First-principles data

## Zr3InN in Pm-3m
r2SCAN meta-GGA results
net magnetic moment: 0.0 μB/atom

## Na4ZnTeO6 (010) surface in C2/m
r2SCAN meta-GGA results
surface energy: 0.7 J/m2

## SiTe3 in Pnma
r2SCAN+rVV10 results
net magnetic moment: 0.0 μB/atom

## CuMg4Zn4Be6AlTe16 in I-4, Li substitutional on Be (Li_Be)
r2SCAN, against HSE06's band edges results
defect's acceptor level, above the valence-band top: 0.55 eV
defect's deepest level, from the nearer band edge: 0.55 eV
peak energy of the acceptor's emission: 1.80 eV
defect's classical barrier to capture: 6.18 eV

## Rb2In4Se7 (10-11) surface in P31c
r2SCAN+rVV10 results
surface energy: 0.4 J/m2

## La3Co4Si2B2Br in P4/mmm
r2SCAN meta-GGA results
volume: 17 Å³/atom

## Zr4AgHg3 in I4/mmm
r2SCAN meta-GGA results
formation energy: -0.2 eV/atom

## La8Ge5Se in I-4, neutral Se vacancy (V_Se), Se-rich
r2SCAN meta-GGA results
formation energy: 5.0 eV

## Li3Pr2(BO3)3 in P21/c
r2SCAN meta-GGA results
volume: 10 Å³/atom
expt.: volume 10.34 Å³/atom (diffraction)

## (C16H17ONSe)(C16H17O2N) in P1
r2SCAN+D4 results
volume: 9 Å³/atom

## Fe2NiSb2 in C2/m
r2SCAN meta-GGA results
bulk modulus: 94 GPa

## Ca3Ge2 in R-3
r2SCAN meta-GGA results
volume: 28 Å³/atom